{"formula": "BaNCSCl(010)", "sg": "P2₁/m", "case": "4.6 Å thin film", "xc": "HSE06@PBE", "ionization energy [eV]": 7.19}
{"formula": "Ga₂AlP₃", "sg": "P3m1", "case": "neutral missing aluminum atom (V(Al)) (site 1 of 2), supercell size: 36 atoms, reference: pure elements", "xc": "DFT-PBE", "remark": "doubtful: it includes the strain energy of another functional's geometry", "defect formation enthalpy ΔH_f [eV]": 4.58}
{"formula": "ZrCoH₃(100)", "sg": "Cmcm", "case": "5.3 Å thin film", "xc": "r2SCAN+rVV10", "density of states within about 0.2 eV of the Fermi energy [states/eV per atom]": 0.210, "spin polarisation of the electronic states near the Fermi level [%]": -9.59, "highest spin moment of any atom [μ_B]": 1.249}
{"formula": "trigonal Te", "sg": "P3121", "case": "(0001) surface, 7.9 Å film", "xc": "DFT-PBEsol", "WF [eV]": 4.96, "experiment": "Te (hexagonal, P3121): work function = 4.95 eV"}
{"formula": "TaNbAsP(100)", "sg": "Imm2", "case": "5.1 Å thin film", "xc": "DFT-r2SCAN", "WF [eV]": 4.71}
{"formula": "ZrS₂(010)", "sg": "P2₁/c", "case": "12.7 Å thin film", "xc": "DFT-PBEsol", "ionization energy [eV]": 4.14, "experiment": "ZrS2 (P-3m1): ionisation energy = 6.9 eV (single crystal, (001) face, photoemission threshold)"}
{"formula": "Au₂AgSn(112̄0)", "sg": "P6̄m2", "case": "6.2 Å thin film", "xc": "DFT (LDA)", "surface formation energy [J/m²]": 0.90}
{"formula": "MoSeTe", "sg": "P63mc", "case": "sheet, 4 layers", "xc": "PBE+D3(BJ)", "cleaving energy [J/m²]": 0.70}
{"formula": "WSSe", "sg": "P3̄m1", "case": "2D form, 4-layer-thick film", "xc": "vdW-DF-cx", "ionization energy [eV]": 4.58}
{"formula": "Al3Sn", "sg": "I4/mmm", "xc": "DFT-PBE", "E_form [eV/atom]": 0.18}
{"formula": "Cu7Zn", "sg": "P2/m", "xc": "r2SCAN+rVV10", "density of states within about 0.4 eV of the Fermi energy [states/eV per atom]": 0.294}
{"formula": "Hf₂ZrCN₂", "sg": "I4/mmm", "xc": "r2SCAN+SOC", "density of states within about 0.4 eV of the Fermi energy [states/eV per atom]": 0.219}